First-principles data

Crystal & Symmetry & System & Theory & Result & experimental value \\
\hline
Nd1 Os3 Si3 Th1 & P4/nmm, #129 & - & DFT (r2SCAN) & V/N 18.6 Å^3/atom & - \\
tetragonal spinel Cu$_{2}$GeO$_{4}$ & - & - & DFT (r2SCAN) & maximum local moment m$_{max}$ 0.67 μ_B; magnetization 0.00 T; magnetic energy difference ΔE = E$_{other}$ − E$_{FM}$ (lowest-energy other order) -22 meV per magnetic atom & ordered moment = 0.89 μB (for Cu, 2 K, neutron powder diffraction) \\
Cr1 Mn2 P3 Rb3 & Cmme, #67 & - & r²SCAN+rVV10 & magnetic moment 0.00 μ_B/atom & - \\
Ca1 Mg1 Na1 Pt2 & Imm2, #44 & - & DFT (r2SCAN) & magnetic moment 0.00 μ_B/atom & - \\
As4 Ir3 Ru3 Sr1 & P$\bar{6}$m2, #187 & - & DFT-PBE & magnetic moment 0.00 μ_B/atom & - \\
LuMnCo & Imma & - & DFT (r2SCAN) & ΔH$_{f}$ -0.16 eV per atom & - \\
Cd(OH)2 & Pmn21 & - & r²SCAN+D4, Reuss's bound at 300 K & bulk modulus in the Reuss approximation at room temperature from the r2SCAN meta-GGA 58.8 GPa & Cd(OH)2 (P-3m1): bulk modulus = 37.6 GPa (powder, 300 K, X-ray diffraction in a diamond anvil cell) \\
calcium zirconium oxide (CaZrO$_{3}$) & Cc, #9 & NSP calculation & DFT (r2SCAN) & theoretical min. direct gap 4.70 eV & - \\